Calculated properties

We ran DFT (PBEsol) on ordered AlAs$_{0.5}$Sb$_{0.5}$ (No. 115) and found that its mean atomic volume is 26.0 Å³/atom.
We ran PET-MAD-S 1.6 (machine-learned potential) on CdZnCl4 (I-4) (-1% biaxial strain in the (100) plane) and found that its mean atomic volume is 28.2 Å³/atom.
When GeBi$_{2}$Se$_{2}$Te$_{2}$ (No. 119) is calculated with AM05, the mean atomic volume is 30.4 Å³/atom.
We ran DFT (PBE) on Ba2OI2 (Ibam) and found that its mean atomic volume is 37.6 Å³/atom.
We ran PET-MAD-S 1.6 (machine-learned potential) on Pb2GeSTe2 (P3m1) and found that its mean atomic volume is 30.3 Å³/atom.
We ran PBE+D3(BJ) on HgFI (P-4m2) and found that its mean atomic volume is 26.7 Å³/atom.
We ran MACE-MPA-0 (machine-learned potential) on PbZnSSe (No. 25) and found that its mean atomic volume is 26.8 Å³/atom.
We ran DFT (PBEsol) on AuCo$_{3}$Sn$_{4}$ (No. 12) and found that its mean atomic volume is 17.7 Å³/atom.
When cubic Laves phase DyAl$_{2}$ is calculated with DFT (PBE) (remark: not the ground state), the mean atomic volume is 20.5 Å³/atom.
We ran vdW-DF-C09 on MgZnSSe (No. 156) ([0001] axis strained uniaxially by -0.8%) and found that its mean atomic volume is 22.5 Å³/atom.
When TiWAlC (No. 187) (at a pressure of 8 GPa) is calculated with PET-OMat-S (machine-learned potential), the mean atomic volume is 12.9 Å³/atom.
We ran MACE-MPA-0 (machine-learned potential) on LaScAl$_{2}$O$_{6}$ (No. 155) and found that its mean atomic volume is 10.5 Å³/atom.
When hcp Fe (No. 194) is calculated with r2SCAN meta-GGA (remark: doubtful), the mean atomic volume is 9.9 Å³/atom. When Fe (Im-3m) is measured, the volume is 11.64 Å³/atom (10 K, diffraction).
When MoCo$_{2}$Si$_{6}$ (No. 164) (at a pressure of 5 GPa) is calculated with MACE-MPA-0 (machine-learned potential), the mean atomic volume is 13.4 Å³/atom.
We ran r2SCAN meta-GGA on ordered PbGe$_{0.5}$Si$_{2.5}$ (No. 8) ([010] axis strained uniaxially by -2%) and found that its mean atomic volume is 24.4 Å³/atom.
When Cu2InAlO4 (P-3m1) is calculated with PW91, the mean atomic volume is 12.2 Å³/atom.
We ran r2SCAN meta-GGA on Sc4Ga3N7 (C2/m) and found that its mean atomic volume is 10.6 Å³/atom.
We ran DFT (PBEsol) on Ba3ZrTi2O9 (P4mm) (+1% biaxial strain in the (001) plane) and found that its mean atomic volume is 13.4 Å³/atom.
When Ca7La (P-6m2) (-3% biaxial strain in the (0001) plane) is calculated with WC, the mean atomic volume is 37.0 Å³/atom.
We ran MACE-MPA-0 (machine-learned potential) on ordered Hf$_{0.5}$Zr$_{0.5}$Mo$_{2}$ (No. 216) and found that its mean atomic volume is 18.1 Å³/atom.
We ran DFT (PBEsol) on PbTiO$_{2}$S (No. 123) and found that its mean atomic volume is 15.1 Å³/atom.
When Cu$_{4}$OS (No. 215) ([111] axis strained uniaxially by +2%) is calculated with r²SCAN+rVV10, the mean atomic volume is 15.7 Å³/atom.
When ordered Si$_{0.5}$Ge$_{0.25}$Sn$_{0.25}$ (No. 160) ([1$\bar{1}$00] axis strained uniaxially by +1.6%) is calculated with DFT (PBEsol), the mean atomic volume is 24.4 Å³/atom.
When NbAl2 (I4/mmm) is calculated with DFT (PBEsol), the mean atomic volume is 16.2 Å³/atom.